Measurements on InAs (wurtzite, P63mc) find a band gap of 0.44 eV (nanostructure, 300 K, polarized photocurrent spectroscopy).
Q: What does WC give for the (101̄0) surface plane of wurtzite InAs (14.9 Å thick film)?
A: The theoretical Eg^dir is 0.395 eV.

In the lab, bulk Si (diamond structure, Fd-3m) shows a smallest direct gap of 3.35 eV (at Gamma point).
Task: estimate the hybrid DFT (HSE06) result for the (110) surface plane of diamond cubic Si (H-passivated thin film, t = 7.7 Å).
Answer: theoretical Eg^dir 1.867 eV